First-principles data

Al4P3Sb [Amm2], ε_[100] = +2%, uniaxial
functional: GFN1-xTB (tight binding)
volume: 22.3 Å³ per atom

TbFe2B2 [I4/mmm]
functional: HSE12
volume: 12.4 Å³ per atom

PbPtO4 (lead platinum oxide) [Cmmm]
functional: mBEEF
volume: 12.5 Å³ per atom

LiCuAl2O4 (lithium copper aluminum oxide) [R-3m], superlattice with 2/2 periodicity
functional: r²SCAN
volume: 9.8 Å³ per atom

intermetallic Ba3Sr3Zn2 [Immm]
functional: HSE
volume: 46.7 Å³ per atom

intermetallic Ti3ZnIn2 [P4/mmm]
functional: HSE
volume: 17.7 Å³ per atom

Sr2SnPbO6 [Cm]
functional: GGA-PBEsol
volume: 15.6 Å³ per atom

intermetallic Mg2ScSn [P4/mmm], under biaxial strain of -1.2% in the (001) plane
functional: r2SCAN+SOC
volume: 21.3 Å³ per atom

SeSn3Te2 [C2/c]
functional: r²SCAN
volume: 30.6 Å³ per atom

BaZn [Pm-3m]
functional: BLYP
volume: 35.3 Å³ per atom

Ge4PbSi [Cc]
functional: GGA-PBEsol
volume: 24.7 Å³ per atom

CaZn3S4 [Amm2]
functional: r2SCAN-L
volume: 22.1 Å³ per atom

intermetallic TaW2Mo5 [I4/mmm]
functional: HSE
volume: 15.8 Å³ per atom

Ba4Li3AgSb4 (barium lithium silver antimonide) [Imm2]
functional: GGA-PBEsol
volume: 30.5 Å³ per atom

NbO10P2Sb [P4mm], under biaxial strain of -1.6% in the (001) plane
functional: GGA-PBEsol
volume: 11.4 Å³ per atom

Ti2Se (titanium selenide) [P6_3/mmc]
functional: DFT-LDA
volume: 16.5 Å³ per atom
experiment: Ti2Se (Pnnm): volume 16.46 Å³/atom (diffraction)